{"compound": "CaGeOTeS", "space_group": "P212121, orthorhombic", "method": "HSE06+D3", "V/N [Å³ per atom]": 21.9}
{"compound": "BiAu2Ba2K", "space_group": "P-3m1, trigonal", "method": "r2SCAN+rVV10", "incompressibility [GPa]": 31}
{"compound": "PtCaF6", "space_group": "R-3, rhombohedral", "method": "GGA-PBE", "total magnetic moment per atom [μB/atom]": 0.00}
{"compound": "Fe2Pb6O9", "space_group": "I4/mmm, tetragonal", "method": "r2SCAN+U", "V/N [Å³ per atom]": 19.1}
{"compound": "Cu3Ba2O4Cl2", "space_group": "I4/mmm, tetragonal", "method": "r²SCAN", "shear modulus [GPa]": 26, "elastic modulus (E) [GPa]": 69}
{"compound": "Al3NiCo3Fe", "space_group": "R-3m, rhombohedral", "method": "r²SCAN", "total magnetic moment per atom [μB/atom]": 0.75}
{"compound": "BaN2", "space_group": "Pa-3", "method": "GGA-PBE", "V/N [Å³ per atom]": 20.7, "expt.": "BaN2 (C2/c): volume 18.39 Å³/atom (295 K, diffraction)"}
{"compound": "CuPd6Eu2", "space_group": "Fm-3m, cubic", "method": "r²SCAN", "calculated density [g/cm^3]": 10.10, "E_coh [eV/atom]": 4.13, "DOS at EF [per eV per atom]": 1.36}
{"compound": "Ti2N2ICl", "space_group": "Pmmn", "method": "r²SCAN", "E_f [eV/atom]": -1.57}
{"compound": "Mg3PoS2", "space_group": "Cmc21, orthorhombic", "method": "a fit to the RPA's screening (on r2SCAN's bands)", "reciprocal screening length [Å⁻¹]": 1.14}
{"compound": "TiCu2K2Se4", "space_group": "P222, orthorhombic", "method": "HSE", "calculated bandgap energy [eV]": 1.75}
{"compound": "PbK4O3", "space_group": "P-1, triclinic", "method": "r²SCAN", "E_f [eV/atom]": -1.35}